According to OFR2, cubic BaFeO3 (Pm-3m) (at 3 GPa) has a density of states within about 0.2 eV of the Fermi energy of 0.227 states/eV per atom, a spin polarization P close to the Fermi level of -23.19 % and a maximum spin magnetic moment on a single atom of 2.841 Bohr magnetons.
At the r²SCAN level, Ag2ScSr (P4/mmm) shows a volumetric mass density of 5.977 g/cm3, a mean NN distance of 3.056 Å, an a-axis length of 3.593 Å, a c-axis length of 7.494 Å and an average distance from the Sc site to its 8 nearest neighbors of 2.940 Å.
At the HSE06 level, HgMg5O6 (C2/m) shows an enthalpy of formation of -2.26 eV atom⁻¹.
In experiments on BiAlO3 (R3c), a = 5.375, c = 13.391 Å (powder) and the density is 8.201 g/cm³ (perovskite, from unit-cell volume). At the r²SCAN level, rhombohedral BiAlO3 (R3c) shows an a-axis length of 5.372 Å, a c-axis length of 13.35 Å, a volumetric mass density of 8.476 g/cm3, a mean NN distance of 1.956 Å, a smallest first-neighbour distance of aluminum of 1.873 Å and a maximum first-shell Al–neighbour separation r_max of 1.980 Å.
At the r²SCAN level, InK3Br4 (I4/mmm) shows a hole effective mass (harmonic mean over directions) of 0.428 m_e.
At the MACE-MPA-0 (machine-learned potential) level, Al2CuPtTi2 (P-6m2) shows an atomic volume of 15.0 A^3/atom.
According to r2SCAN+D4, CdAsO2Cl (P21/m) (remark: without LO-TO splitting) has a top zone-centre optical mode of 674 cm⁻¹.
As measured, MoTe2 (P63/mmc) has a volume of 24.96 Å³/atom (diffraction). At the BEEF-vdW level, 1T-MoTe2 (P-3m1) shows an atomic volume of 27.0 A^3/atom.
According to rev-vdW-DF2, AlBN2 (Cm) (ε_biax = +1% in the (010) plane) has a strain energy of 2.542 meV/atom and an average in-plane stress (σ_xx + σ_yy)/2 (tensile > 0) of 4.737 GPa.
According to DD-RSH-CAM+SOC, Zn2HfO4 (C2/m) (+1% biaxial strain in the (010) plane) has a calculated direct band gap of 6.074 eV.
At the r²SCAN level, GaYLa2 (P4/mmm) (remark: doubtful) shows a density of states within about 0.2 eV of the Fermi energy of 0.934 states/eV per atom.
According to rMS-RPBEl, AlAgPdHf (F-43m) has an enthalpy of formation of -0.54 eV atom⁻¹.
At the HSE06 level, Al5Ni2IrRu2 (P4mm) (uniaxial [100] strain of +3%) shows a density of states within about 0.2 eV of the Fermi energy of 0.266 states/eV per atom.
At the r2SCAN+D3(BJ) level, Al2Cd2Se3Te2 (P-3m1) (using the Mg2Al2Se3Te2 cell parameters) (remark: without LO-TO splitting) shows a top zone-centre optical mode of 476 cm⁻¹.
According to PBEsol, ZnRhPtTa (I-4m2) has a C13 of 195.9 GPa, a C33 of 389.7 GPa, a C44 of 98.08 GPa, an ω_p ∥ c of 3.877 eV, a ρλ product along [001] of 16.48 10⁻¹⁶ Ω m² and a polycrystalline Poisson's ratio ν (Hill average) of 0.345.
In the lab, IrTi (phase not stated) shows a band gap of 0 eV (a metal, no gap). According to HSE06, tetragonal IrTi has a calculated bandgap energy of 0.00 eV.
According to PET-OMAD-S (machine-learned potential), Y2B3C (Imm2) has an atomic volume of 11.1 A^3/atom.
At the PET-OMat-S (machine-learned potential) level, Pt3Ge2 (Cmcm) shows an enthalpy of formation of -0.43 eV atom⁻¹.
At the PBEsol level, Al2In2N3As (Pmm2) shows a density of states within about 0.2 eV of the Fermi energy of 0.116 states/eV per atom.
According to r²SCAN, Ga3CoTi2 (P4/mmm) has a density of states within about 0.4 eV of the Fermi energy of 0.618 states/eV per atom, a spin polarization P close to the Fermi level of -9.49 %, a maximum zone-centre phonon frequency ω_max of the modelled cell of 303.1 cm⁻¹ and a maximum spin magnetic moment on a single atom of 0.768 Bohr magnetons.
At the r2SCAN+SOC level, Ca2SrN2 (P-3m1) shows a m_e* of 0.28 m_e.
At the OFR2 level, Hg2MgTe3 (Imm2) (at p = 4 GPa) shows an atomic volume of 31.4 A^3/atom.
At the HSE06+D3(BJ) level, Sn3TaSe8 (P2/m) shows a calculated bandgap energy of 0.00 eV.
According to TM, Mo2TiHfSi4 (Pm) has a density of states within about 0.2 eV of the Fermi energy of 0.457 states/eV per atom.